formula	space group	system	observed	functional	remark	result
ordered Zr₀.₅Hf₀.₅O₂	C2	-	-	GGA-PBE	doubtful	hole effective mass (harmonic mean over directions) 1.868 mₑ
B2 cesium iodide	-	-	-	PBEsol+D3(BJ)	-	hole effective mass (harmonic mean over directions) 0.759 mₑ
ZrTiO4	P21/m	at 15 GPa	-	GGA-PBE	doubtful	hole effective mass (harmonic mean over directions) 1.177 mₑ
lanthanum tantalate	Cmc2₁	sheared by +3% between the [100] and [010] axes	-	GGA-PBEsol	doubtful	hole effective mass (harmonic mean over directions) 2.407 mₑ
ordered Sn₀.₅Si₀.₅O₂	I4₁md	+1% uniaxial deformation along [001], cell otherwise fixed	-	PBE+D3(BJ)	-	hole effective mass (harmonic mean over directions) 1.460 mₑ
CaPbHf₂O₆	Amm2	-	-	GGA-PBE	-	hole effective mass (harmonic mean over directions) 0.584 mₑ
B2NP	P3m1	-	-	GGA-PBE	-	hole effective mass (harmonic mean over directions) 0.325 mₑ; modulus of rigidity (Hill average) 183.1 GPa; Young's modulus E in the Hill approximation 423.8 GPa; C11 436.1 GPa; C12 87.43 GPa
MgCd2HgSe4	Pmm2	+1.5% uniaxial strain along [010]	-	GLLB-SC	-	hole effective mass (harmonic mean over directions) 0.297 mₑ
2H-tungsten diselenide	-	sheared by +4.5% between the [11̄00] and [0001] axes	WSe2 (monolayer, P63/mmc): hole mass = 0.45 m_e (monolayer, temperature dependence of Shubnikov-de Haas oscillation amplitude)	GGA-PBEsol	-	hole effective mass (harmonic mean over directions) 0.829 mₑ
Pb4SSe3	Pmm2	-	-	r2SCAN+rVV10	doubtful	hole effective mass (harmonic mean over directions) 0.128 mₑ
scheelite strontium tungstate	I4₁/a	-	-	GGA-PBEsol	-	hole effective mass (harmonic mean over directions) 2.440 mₑ
BaPbHfZrO₆	Pmmm	+2% uniaxial deformation along [010], cell otherwise fixed	-	r²SCAN	doubtful	hole effective mass (harmonic mean over directions) 1.742 mₑ